DFT results

tetragonal BaNiZnAl2 (space group I4mm) by HSE06 hybrid DFT -> bulk modulus 39 GPa
InGa3Sb2As2 (space group Amm2) by AM05 -> average volume per atom 27.7 Å³/atom
tetragonal ZrTaFe2 (space group P4/mmm) by DFT-LDA -> net magnetic moment μ 0.24 Bohr magnetons per atom
tetragonal TaMoSi2P2 (space group P4mm) by GGA-PBEsol -> product of resistivity and electron mean free path in the ab plane 16.93 10⁻¹⁶ Ω m², ρ × λ parallel to the c axis 20.78 10⁻¹⁶ Ω m², Poisson's ratio νH in the Hill approximation 0.245, longitudinal acoustic velocity (polycrystalline average) 6.846 km/s, transverse wave speed cT in a polycrystalline solid 3.980 km/s, ΘD (elastic) 540.6 K
BaY2O4 (space group Cmcm), on the lattice of BaLa2O4 by HSE06 hybrid DFT -> softest optical mode frequency at q = 0 (negative if unstable) -133.3 cm^-1
rhombohedral Y2PdTe (space group R-3m) by r2SCAN meta-GGA -> bulk resistivity at room temperature 79.4 μΩ cm
monoclinic Rh2Co3Ni (space group C2/m), +1% uniaxial deformation along [001] by r2SCAN meta-GGA -> average volume per atom 12.1 Å³/atom
trigonal Cu2Ga3 (space group P-3m1), +0.75% uniaxial deformation along [0001] by HSE06 hybrid DFT -> density of states within about 0.2 eV of the Fermi energy 0.329 states/eV per atom, strain energy 0.318 meV atom⁻¹, stress along the uniaxial loading direction (positive for tension) 0.919 GPa
orthorhombic In3AlAs2P2 (space group Cmm2) by PET-OMAD-S (machine-learned potential) -> highest Gamma-point phonon wavenumber of the calculated cell 382.0 cm^-1
Pt3Zn (space group I4/mmm), on the lattice of Ir3Zn by GGA-PBEsol -> ρab (phonon-limited, 300 K) 24.21 μΩ cm, phonon-limited electrical resistivity ρc at room temperature 29.53 μΩ cm, dimensionless electron–phonon coupling λel-ph 0.471, electronic mean free path at room temperature 4.306 nm
MgCuO2 (space group Cmme), -1.5% uniaxial strain along [010] by PBEsol+DMFT -> computed band-gap energy 2.71 eV
hexagonal NiSn (space group P63/mmc) by WC -> average volume per atom 16.8 Å³/atom; vs experiment: volume 18.18 Å³/atom (diffraction)
cubic LiTaIrAl (space group F-43m), +1.5% isotropic strain within the (001) plane by GGA-PBEsol -> average volume per atom 14.4 Å³/atom
tetragonal NbWRu6Si4 (space group I4/mmm) by r2SCAN meta-GGA -> average volume per atom 13.3 Å³/atom
orthorhombic BaSrCaAs2 (space group Cmc21) by TASK -> computed band-gap energy 2.19 eV
MoGeSi (space group Imm2), on the lattice of TiGeSi by GGA-PBEsol -> dimensionless electron–phonon coupling λel-ph 0.912, electronic mean free path at room temperature 2.931 nm
Cu2InAlTe2Se2 (space group P1) by r2SCAN meta-GGA -> formation energy from the elements -0.51 eV per atom
PdAu2In (space group F-43m) by LDA (VWN) -> density of states within about 0.2 eV of the Fermi energy 0.332 states/eV per atom, average Fermi velocity 11.39 10⁵ m/s
hexagonal NbCuZn (space group P-6m2) by HSE06 hybrid DFT -> average volume per atom 14.6 Å³/atom
tetragonal MgCdSn2Sb4 (space group I-4) by GGA-PBEsol -> softest optical mode frequency at q = 0 (negative if unstable) 33.31 cm^-1
rhombohedral FrRb2Ag3Bi2 (space group R-3m) by r2SCAN meta-GGA -> softest optical mode frequency at q = 0 (negative if unstable) 25.89 cm^-1
CsAgCaTe2 (space group I-4m2) by HSEsol -> computed smallest valence-to-conduction band gap at the same k-point 2.456 eV
orthorhombic Cd2Mg2STe3 (space group Amm2) by r2SCAN meta-GGA -> ⟨ε∞⟩ 5.787, n_avg (long-wavelength limit, mean over directions) 2.406
tetragonal MgSc3Co2 (space group P4/mmm) by GGA-PBEsol (remark: doubtful) -> density of states within about 0.2 eV of the Fermi energy 0.602 states/eV per atom, electron spin polarization in an energy window around EF 36.17 %